First-principles data

Calculations on WNa₃N₃ (Cc) with DFT-HSE06 yield a calculated E_gap of 2.85 eV.

With r2SCAN+rVV10, we obtain for Cd₄SeS₃ (Pmn2₁) a theoretical density of 5.02 g cm⁻³, an energy relative to competing phases of 2 meV atom⁻¹ and a cohesive energy per atom of 2.93 eV atom⁻¹.

Calculations on perovskite bismuth indate (Pna2₁) with DFT-r2SCAN (remark: without LO-TO splitting) yield a highest Γ-point phonon frequency of 595 cm^-1.

Calculations on Y₃As₂Te (P-3m1) with r2SCAN+rVV10 yield a net magnetic moment μ of 0.00 Bohr magnetons per atom.

With r2SCANh, we obtain for Ca8In15SbO32 (Cm) (no spin) a calculated E_gap of 2.10 eV.

Calculations on ZnCdCu₄Pb₂Se₈ (P-42m) with DFT-r2SCAN yield a volume of 24.7 A^3/atom.

Calculations on IrLa₂Ge (P2₁/m) with DFT-r2SCAN yield a theoretical density of 8.69 g cm⁻³, an energy relative to competing phases of 61 meV atom⁻¹, a cohesive energy per atom of 5.57 eV atom⁻¹ and a total density of states (TDOS) at EF of 0.80 per eV per atom.

Calculations on Sc2BiO (P4/nmm) with r2SCAN+rVV10 yield a volume of 19.9 A^3/atom.

Calculations on a silver atom occupying a zinc lattice site in ZnMgSe₂ (Pmn2₁) with the study of a defect (r2SCAN+rVV10, against HSE06's band edges, with one trapped carrier's self-interaction removed) yield a ΔEf of the defect at midgap under optimal growth conditions for its formation of 0.36 eV and a defect formation energy at mid-gap on the lowest-energy site under the most favorable growth conditions of 0.36 eV.

Calculations on orthorhombic BeSiN2 (Pna21) with a fit to the RPA's screening (on r2SCAN's bands) yield a screening parameter μ of 1.50 Å⁻¹.

Calculations on Al₃Pu₂Ge (R-3m) with DFT-r2SCAN yield an enthalpy of formation of -0.52 eV atom⁻¹.

Calculations on GaCuMn (Imma) with r2SCAN, with faces that a learned potential relaxed and DFT didn't yield an E_f (5 nm NP, from slabs relaxed by MLIP, not DFT) of -0.007 eV atom⁻¹.

With r2SCAN+rVV10, we obtain for Ga2BiTe (P4/mmm) a theoretical density of 7.82 g cm⁻³, an energy relative to competing phases of 161 meV atom⁻¹, a cohesive energy per atom of 2.83 eV atom⁻¹ and a total density of states (TDOS) at EF of 0.36 per eV per atom.

With DFT-r2SCAN, we obtain for Re₂B₃ (P6₃/mmc) an enthalpy of formation of -0.41 eV atom⁻¹.

Calculations on CuYSrS₃ (Cmcm) with DFT-HSE06 yield a calculated E_gap of 2.30 eV.

With r2SCAN+U+rVV10, we obtain for CuVO₇Se₂ (P2₁/c) a volume of 13.0 A^3/atom. When it is measured, the volume is 13.36 Å³/atom (diffraction).